| Compound | Space group | Case | measured | Theory | Remark | Result |
|---|---|---|---|---|---|---|
| Au₄Ag₄Pb | I4/mmm, no. 139 | - | - | MACE-MPA-0 (machine-learned potential) | without LO-TO splitting | ω_max(Γ) 124 1/cm |
| Mn₃Sn | Pm3̄m, no. 221 | - | Mn3Sn (P63/mmc): volume 15.77 Å³/atom (diffraction) | r2SCAN+rVV10 | not the ground state | average volume per atom 16 Å³ per atom |
| Ti₄S₆TeSe | P1, no. 1 | - | - | r2SCAN+D3(BJ) | - | m_h* (harmonic average over directions) 0.630 m_0 |
| BeMnTe₂ | I4̄2d, no. 122 | keeping the BeZnTe₂ lattice | - | WC | - | magnetization M 1.2 μ_B/atom |
| orthorhombic TiNiSi | - | applied [010]–[001] shear of +1.2% | - | r2SCAN meta-GGA | - | electronic density of states near the Fermi level (within about 0.4 eV) 0.478 states/eV per atom; strain energy 0.734 meV/atom; shear component of the stress tensor 1.500 GPa |
| MgCd4Zn3S8 | P3m1 | +1.6% uniaxial strain along [0001], other dimensions held | - | r2SCAN meta-GGA | - | conduction-band effective mass 0.19 m_0 |
| Pd₅Ni₄ | Immm, no. 71 | - | - | r2SCAN meta-GGA | - | unit-cell parameter a 2.717 Å; b 8.085 Å; c 10.89 Å; D_calc 10.64 g cm⁻³; mean nearest-neighbor separation 2.572 Å; smallest first-neighbour distance of palladium 2.550 Å |
| orthorhombic copper zinc germanium sulfide | - | under uniaxial strain of -0.8% in the [010] direction | - | r2SCAN meta-GGA | - | first-shell Cu bond distance (max.) 2.300 Å; mean lateral strain ε_lat 0.231 % |
| Pb₂CPNIBr | Pm, no. 6 | - | - | r2SCAN meta-GGA | - | m_h* (harmonic average over directions) 0.781 m_0 |
| InGa₃N₂As₂ | R3m, no. 160 | - | - | DFT (PBEsol) | - | average volume per atom 18 Å³ per atom |
| Ag₂Sb₂MnS₆ | C2/m, no. 12 | - | - | HSE06 hybrid DFT | - | average volume per atom 21 Å³ per atom |
| Mg₂In₃GaO₈ | R3̄m, no. 166 | - | - | r2SCAN meta-GGA | - | conduction-band effective mass 0.28 m_0 |